Task: estimate the r2SCAN+D4 result for GaIn2As3 (P3m1, #156) ((0001) in-plane biaxial strain of +4.5%).
Answer: calculated minimum direct band gap 0.345 eV

Task: estimate the GGA-PBE result for Pb2TiSiO6 (P4/mmm) (on the lattice of Ca2TiSiO6).
Answer: calculated minimum direct band gap 1.404 eV

Task: estimate the HSE result for WSnO5 (Pm, #6) ((001) in-plane biaxial strain of +0.8%).
Answer: calculated minimum direct band gap 2.318 eV

Q: What does LAK give for Al2Hg3S6 (R3, #146)?
A: The calculated minimum direct band gap is 1.746 eV.

In the lab, unstrained ZnS (8H, P63mc) shows a band gap of 3.83 eV.
Q: What does HSE06@PBE give for 8H-ZnS (+1.5% axial strain along [0001] at fixed cross-section)?
A: The calculated minimum direct band gap is 3.068 eV.

Task: estimate the HSE result for ordered Ti0.5Zr0.5S2 (P-3m1, #164).
Answer: calculated minimum direct band gap 1.158 eV

Q: What does PBE0@PBE give for NaSbBr2Cl2 (Pm, #6) ((100) in-plane biaxial strain of +2%)?
A: The calculated minimum direct band gap is 3.630 eV.

Q: What does LAK give for NbBiLi2O6 (R3, #146) (using the Li2TaNbO6 cell parameters)?
A: The calculated minimum direct band gap is 2.189 eV.

Task: estimate the WC result for parascandolaite (MgKF3).
Answer: calculated minimum direct band gap 7.507 eV

Task: estimate the PBE+D3(BJ)-ATM result for ordered Sc0.5In0.5N (P4/mmm, #123) (+3% uniaxial strain parallel to [001]).
Answer: calculated minimum direct band gap 0.738 eV

Q: What does HSE06+D3(BJ) give for Al4TeSeS2 (P3m1, #156)?
A: The calculated minimum direct band gap is 1.917 eV.

Task: estimate the GGA-PBEsol result for Hf2ZrGeO8 (P2/m) (-1.5% biaxial strain in the (001) plane).
Answer: calculated minimum direct band gap 2.634 eV

Q: What does r2SCAN0 give for ScGe2SbTe5 (P3m1, #156)?
A: The calculated minimum direct band gap is 1.230 eV.

Task: estimate the HSEsol result for SiS2 (P6222, #180).
Answer: calculated minimum direct band gap 3.135 eV

Task: estimate the HSE06@PBE result for Sn3S2Se (C2/m, #12) (-2% uniaxial strain parallel to [001]).
Answer: calculated minimum direct band gap 0.456 eV

As measured, SiO2 (P42/mnm) at ambient pressure has an optical gap of 8.75 eV (single crystal, 290 K, optical absorption threshold).
Q: What does GGA-PBE give for high quartz (SiO2) (P = 2.5 GPa)?
A: The calculated minimum direct band gap is 5.720 eV.

Q: What does RPBE give for ordered Ge0.3Si0.7 (Cm, #8) (-2.4% axial strain along [010] at fixed cross-section)?
A: The calculated minimum direct band gap is 0.586 eV.

Q: What does GW (G0W0@LDA) give for tetragonal perovskite TiPbO3?
A: The calculated minimum direct band gap is 4.371 eV.

Task: estimate the HSEsol result for a two-dimensional structure of InCuSe2 (using the CuInTe2 cell parameters).
Answer: calculated minimum direct band gap 1.734 eV

Q: What does HSE06@PBE give for CaZnSSe (P3m1)?
A: The calculated minimum direct band gap is 2.922 eV.

Q: What does HSEsol give for W3MoSe8 (P-6m2)?
A: The calculated minimum direct band gap is 1.664 eV.

Q: What does r2SCAN+rVV10 give for SnTi2SiO8 (Pmmm, #47)?
A: The calculated minimum direct band gap is 1.780 eV.

Q: What does HSE06@PBE give for SnSi5C6 (P3m1) (+1.5% uniaxial strain along [11-20])?
A: The calculated minimum direct band gap is 3.445 eV.

Q: What does GGA-PBEsol give for ZnInSiN3 (Cc, #9) ((001) in-plane biaxial strain of -1.2%)?
A: The calculated minimum direct band gap is 1.874 eV.

Task: estimate the GW (G0W0@PBE) result for AlGaBN3 (P3m1, #156).
Answer: calculated minimum direct band gap 4.550 eV

When LaAlO3 (R-3c) is measured, the band gap is 5.6 eV (single crystal, optical measurement).
Q: What does GGA-PBE give for LaAlO3 (I4/mcm)?
A: The calculated minimum direct band gap is 3.677 eV.

Experiment gives Mg0.4Zn0.6O (alloy, wurtzite, P63mc) an optical gap of 4.35 eV (film, 298 K, approximate, excitonic absorption edge, barrier layers, optical transmittance).
Task: estimate the HSE06@PBE result for ordered Mg0.4Zn0.6O (Imm2, #44).
Answer: calculated minimum direct band gap 3.220 eV

Q: What does r2SCAN+rVV10 give for Al2AsPO8 (P222, #16) ((100) in-plane biaxial strain of -2.4%)?
A: The calculated minimum direct band gap is 4.281 eV.

Experimentally, Ti2SrBaO6 (alloy, Pm-3m) has a smallest direct gap of 3.96 eV (film, optical transmittance).
Task: estimate the GLLB-SC result for Ti2SrBaO6 (P4/mmm, #123) (+4.5% shear, axes [110] and [001]).
Answer: calculated minimum direct band gap 3.882 eV

Task: estimate the HSE03 result for MgH2SeO5 (C2/c, #15) (using the MgH2SO5 cell parameters).
Answer: calculated minimum direct band gap 5.649 eV

Q: What does PBE0@PBE give for Cd2MgPAs (P3m1, #156) (remark: doubtful: the step to a band edge, which was taken from another method's bands, may not hold here)?
A: The calculated minimum direct band gap is 1.408 eV.

Q: What does HSE give for a two-dimensional structure of ordered W0.5Mo0.5O3?
A: The calculated minimum direct band gap is 3.529 eV.